Calculated properties

Calculations on Li3SbS3 in R-3 (-2% biaxial strain in the (0001) plane) with DFT-LDA yield a directionally averaged hole effective mass (harmonic mean) of 0.810 m₀.

With GGA-PBEsol, we obtain for MoCo3 in P-6m2 a heat of formation of 0.18 eV atom⁻¹. When MoCo3 (P63/mmc) is measured, the formation enthalpy is -21.2 kJ/mol (298 K, solid-electrolyte emf data).

With MACE-MPA-0 (machine-learned potential), we obtain for La2Zn5Al3 in P-4m2 (at 4.5 GPa) a volume per atom of 19.2 Å3/atom.

Calculations on Fe2Pd3Ni3 in Pm (-1.5% biaxial strain in the (001) plane) with EAM (force field) yield a strain energy of 3.514 meV per atom and a mean in-plane stress σ∥ (positive = tensile) of -3.232 GPa.

With SevenNet-l3i5 (machine-learned potential), we obtain for In4NAs3 in P3m1 (+3% uniaxial strain along [0001]) a volume per atom of 26.1 Å3/atom.

Calculations on Ag3CuRu2 in Amm2 (+1.5% biaxial strain in the (001) plane) with r²SCAN yield a volume per atom of 15.8 Å3/atom.

With MACE-MPA-0 (machine-learned potential), we obtain for Mn5PtCo6 in Cmmm a softest optical mode frequency at q = 0 (negative if unstable) of 74.27 cm-1.

With BEEF-vdW, we obtain for Rh4AuMg3 in I4/mmm a calculated band gap of 0.00 eV.

Calculations on MgCd2Sc6Pb3 in C2/m with r²SCAN yield a heat of formation of -0.39 eV atom⁻¹.

Calculations on Li2CdSiS2Se2 in Pm with HSE yield a median energy of optical transitions of 7.400 eV.

Calculations on Mg2Sc6O in Fm-3m with GGA-PBEsol yield a heat of formation of -0.69 eV atom⁻¹.

With AM05, we obtain for ZrSnO4 in Pmm2 (remark: doubtful: it includes the strain energy of another functional's geometry) an energy per atom referenced to the I41md atomic arrangement of -14.76 meV per atom.